Compound; Space group; System; Method; Result; lab value
CaNi4S8; No. 166; -; PBEsol; "mass density 3.543 g/cm3; ⟨dNN⟩ 2.291 Å; a 6.653 Å; cell parameter along the c axis 19.49 Å; avg. distance from S to its 3 NNs 2.253 Å"; -
wurtsalt ZnZrN2; No. 156; +3% biaxial strain in (0001), no Poisson relaxation; HSE06+BSE; real part of the complex refractive index at 589 nm with excitonic effects 3.107; -
C11b Cr2Al; No. 139; -1% uniaxial deformation along [100]; SCAN; "electronic density of states near the Fermi level (within about 0.2 eV) 0.715 states/eV per atom; mean Fermi speed 3.285 10⁵ m/s; E_strained − E_unstrained 1.331 meV atom⁻¹; uniaxial stress (tension positive) -3.302 GPa"; -
Mn2N; No. 58; -; PBEsol+DMFT; "largest screened d-shell local moment in the paramagnetic phase 2.647 μB; largest equal-time local magnetic moment of any d shell 3.115 μB"; -
LaScInN3; No. 44; -; PBE0; calculated bandgap energy 1.73 eV; -
CsRb2CeCl6; No. 146; -; HSE06; net spin moment 0.10 μ_B/atom; -
FePt2Ni; P4/mmm; -0.5% biaxial strain in the (001) plane; HSE06; average volume per atom 13.7 A^3/atom; -
ordered Ge1.5Si1.5C; No. 25; at 4.5 gigapascals; PBEsol; electronic density of states near the Fermi level (within about 0.2 eV) 0.083 states/eV per atom; -
rutile GeO2; No. 136; strained +4.5% in shear between [001] and [110]; LDA; εs 13.4; unstrained GeO2 (P42/mnm): static permittivity = 14.5 (single crystal, in the basal plane, infrared reflectance)
RbAuI2; No. 194; -; PET-OMAD-S (machine-learned potential); "elastic constant C44 3.78 GPa; isotropic Poisson ratio (VRH) 0.383"; -
MgSiAs2; Pna21; -; LDA; average volume per atom 23.0 A^3/atom; -
AuCu2Sn; No. 38; -; HSE06; calculated bandgap energy 0.00 eV; -
HfTaIn4; P4/mmm; -; HSE06; formation energy -0.04 eV per atom; -
Ca4Pd4MgZn; No. 12; -; HSEsol+SOC; calculated bandgap energy 0.00 eV; -
cubic perovskite BaNbO3; -; at 10 gigapascals; HSEsol; electronic density of states near the Fermi level (within about 0.2 eV) 0.166 states/eV per atom; -
zinc-blende AlAs; No. 216; strained +3% in shear between [001] and [110]; PET-MAD-S 1.6 (machine-learned potential); "E_strained − E_unstrained 3.326 meV atom⁻¹; tangential stress 1.564 GPa"; -